* Cu3PSe4 (Pmn21): r2SCAN ΔHf -0.21 eV per atom
* FeNbI6 (P1): r2SCAN+U+rVV10 ΔHf -0.50 eV per atom
* LiMgVF7 (C2221), element: Li: PBEsol+U+V (each end's U and V by linear response) PBEsol+U+V mean deinsertion voltage from the starting composition to the Li-free host 5.25 V
* MoRu2B (Cmcm): r2SCAN ΔHf -0.22 eV per atom
* tetragonal europium gold germanide EuAu₂Ge₂ (I4/mmm): r2SCAN ΔHf -0.54 eV per atom
* rhombohedral antimony selenoiodide (R3̄m): HSE06 calculated energy gap 1.29 eV; vs experimental value: SbSeI (Pnma): band gap = 1.66 eV (indirect)
* trigonal barium strontium silver arsenide BaSrAg₂As₂ (P3̄m1): HSE06 calculated smallest direct gap 0.48 eV, D_calc 6.18 g/cm3, E_hull (compound itself excluded from the hull) -1 meV per atom
* hexagonal Ca-Pt compound CaPt₅ (P6/mmm): r2SCAN+rVV10 mean atomic volume 17.9 Å³/atom
* RaBr2 (Pnma): r2SCAN+rVV10 ΔHf -2.51 eV per atom
* tetragonal magnesium thioaluminate (I4̄2m): PBE magnetic moment 0.00 μ_B/atom
* trigonal Ti₄Ta₅C₈O₂ (P3̄m1): r2SCAN+rVV10 magnetic moment 0.00 μ_B/atom
* tetragonal Li-Ca-In compound LiCa₁₀In (I4/mmm): r2SCAN D_calc 1.88 g/cm3, E_hull (compound itself excluded from the hull) 18 meV per atom, E_coh 2.18 eV per atom, total density of states (TDOS) at EF 1.00 per eV per atom
* rhombohedral lanthanum vanadium technetium oxide La₂VTcO₆ (R3̄): r2SCAN+U calculated energy gap 0.51 eV
* Al2O3 (Pbcn): HSE06 calculated energy gap 7.50 eV; vs experimental value: Al2O3 (α, R-3c): band gap = 8.7 eV (single crystal)
* rhombohedral thallium lanthanum oxide TlLaO₂ (R3̄m): a fit to the RPA's screening (on r2SCAN's bands) screening parameter 1.28 Å⁻¹
* orthorhombic Fe-Co-Ga compound Fe₅CoGa₂ (Amm2): r2SCAN site magnetic moment (max.) 2.70 μB, volume magnetization μ0M 1.71 T, spin polarization ratio at the Fermi energy (absolute value) 32 %, min(E_non-FM) − EFM 54 meV per magnetic atom
* tetragonal francium barium antimonide FrBaSb (P4/nmm): r2SCAN+rVV10 mean atomic volume 52.3 Å³/atom
* monoclinic Nb-Fe-Al compound NbFe₄Al₅ (C2/m): r2SCAN D_calc 5.95 g/cm3, E_hull (compound itself excluded from the hull) 117 meV per atom, E_coh 4.52 eV per atom
* chalcopyrite copper aluminum diselenide: HSE06 mean atomic volume 21.9 Å³/atom; vs experimental value: volume = 21.54 Å³/atom (diffraction)
* 4H-strontium manganite (P6₃/mmc): r2SCAN+U+rVV10 site magnetic moment (max.) 2.49 μB, volume magnetization μ0M 0.00 T, min(E_non-FM) − EFM -75 meV per magnetic atom; vs experimental value: SrMnO3 (cubic perovskite, Pm-3m): ordered moment = 2.6 μB (for Mn)
* hexagonal uranium tungsten cobalt boride U₄W₂Co₉B₄ (P6/mmm): r2SCAN magnetic moment 0.16 μ_B/atom
* NiCrSbO6 (P42nm): r2SCAN site magnetic moment (max.) 1.62 μB, volume magnetization μ0M 0.38 T, spin polarization ratio at the Fermi energy (absolute value) 100 %, min(E_non-FM) − EFM 13 meV per magnetic atom
* SrNiGe (Pnma): r2SCAN bulk modulus B0 52 GPa
* cubic Li-Y-Pd-Sn compound LiYPdSn (F4̄3m): HSE06 calculated smallest direct gap 1.08 eV, D_calc 7.08 g/cm3